Task: estimate the PET-OMAD-S (machine-learned potential) result for TiV2SiC4 (P3m1).
Answer: V/N 11.4 Å³/atom

Q: What does optB86b-vdW give for MgGa (Pm-3m)?
A: The V/N is 19.0 Å³/atom.
Experiment gives MgGa (I41/a) a volume of 19.16 Å³/atom (diffraction).

Q: What does r2SCAN+D4 give for monoclinic Si2Te3S (Cm)?
A: The V/N is 33.5 Å³/atom.

Task: estimate the PET-OMat-S (machine-learned potential) result for tetragonal TiNbMn2 (P4/mmm).
Answer: V/N 13.8 Å³/atom

Task: estimate the r2SCAN result for monoclinic HfNbMo2N4 (P2/m).
Answer: V/N 10.6 Å³/atom

Q: What does HSE06+D3(BJ) give for orthorhombic VMo2TaS8 (Pmm2)?
A: The V/N is 16.8 Å³/atom.

Q: What does PBEsol give for rhombohedral K2TlAsCl6 (R3) (-0.8% biaxial strain in the (11-20) plane)?
A: The V/N is 30.4 Å³/atom.

Q: What does PET-OMat-S (machine-learned potential) give for tetragonal Mo6Mn4CoPd (I4/mmm)?
A: The V/N is 13.7 Å³/atom.

Q: What does LDA give for tetragonal Cs2TlTaSe4 (I-42m)?
A: The V/N is 33.6 Å³/atom.

Q: What does r2SCAN+SOC give for rhombohedral TaNb2Au6 (R-3m) (at 2 GPa)?
A: The V/N is 16.9 Å³/atom.

Q: What does r2SCAN give for MgB2SeS3 (Cm) (+2.25% biaxial strain in the (100) plane)?
A: The V/N is 18.9 Å³/atom.

Task: estimate the r2SCAN result for tetragonal IrNi2ZnB (P4/mmm).
Answer: V/N 11.6 Å³/atom